PBE+D3(BJ) gives rhombohedral Bi2SeTe2 (space group R3m) a relative energy vs. the Cm polymorph of -63.22 meV atom⁻¹. LDA predicts that monoclinic Al3In3Au2Co2 (space group Pm) (remark: doubtful) has a N(E) within ~0.2 eV of EF of 0.350 states/eV per atom. vdW-DF-C09 gives orthorhombic PdS2 (space group Pbca) (under biaxial strain of -0.8% in the (001) plane) (remark: doubtful: it relaxed to a cell whose proportions differ from the given one's by over 8%) a theoretical bandgap of 0.00 eV. In the lab, unstrained PdS2 (Pbca) shows a band gap of 0.7 eV. r²SCAN gives trigonal ZnMg2O3 (space group P3m1) (under biaxial strain of -0.8% in the (0001) plane) a CBM effective mass of 0.33 m₀. MACE-MPA-0+D3(BJ) (machine-learned potential) predicts that rhombohedral AlGaSe3 (space group R32) has a K0 of 76 GPa. PBE predicts that scheelite-type MoSrO4 (space group I41/a) has a lattice parameter a of 5.469 Å, a cell length c of 12.19 Å, a mass per unit volume of 4.508 g/cc, an average distance from each atom to its closest neighbor of 1.925 Å, a minimum first-shell coordination distance d_min of Mo of 1.786 Å and a maximum distance from Mo to its first-shell neighbors of 1.786 Å. Measurements on MoSrO4 (I41/a) find a = 5.396, c = 12.025 Å and a density of 4.662 g/cm³ (scheelite). MACE-MPA-0 (machine-learned potential) gives orthorhombic CrWO4 (space group Cmmm) (+1.5% uniaxial deformation along [001]) (remark: doubtful: it relaxed to a cell whose proportions differ from the given one's by over 8%) an E_strain of 2.487 meV atom⁻¹ and a uniaxial stress (tension positive) of 4.725 GPa. PBEsol predicts that Pd6Ge2Si (space group P-62m) (+2.4% biaxial strain in the (0001) plane) has a N(E) within ~0.2 eV of EF of 0.259 states/eV per atom. HSE03 gives Ga2NCl (space group P-6m2) a theoretical bandgap of 0.55 eV. rigid-ion Morse (force field) gives tetragonal GeO2 (+2.25% equibiaxial strain in (110), other strain components zero) a lowest q = 0 optical phonon frequency ν_opt (minus sign if imaginary) of 192.6 cm-1. r²SCAN gives trigonal Al4PBi2Sb (space group P3m1) a mean atomic volume of 28.5 Å³ per atom. r²SCAN predicts that ScInO3 (space group R3c) has a mean atomic volume of 12.2 Å³ per atom. PBEsol gives orthorhombic Al3Mg (space group Cmmm) (under biaxial strain of +1.5% in the (001) plane) a maximum distance from Mg to its first-shell neighbors of 2.951 Å and a relative change in the (001) interplanar spacing of -1.717 %. LDA predicts that GaPO4 (space group I-4) (+2.4% uniaxial strain along [110]) (remark: doubtful) has a hole conductivity effective mass (directional harmonic mean) of 3.917 m₀. revPBE predicts that cubic BiLi3 (-2.25% uniaxial deformation along [111]) (remark: without LO-TO splitting) has a maximum zone-center phonon frequency (no LO-TO splitting) of 326 cm-1. HSE06@PBE gives monoclinic SbPO5 (space group Cc) (using the AsPO5 cell parameters) a theoretical Eg (direct) of 3.389 eV.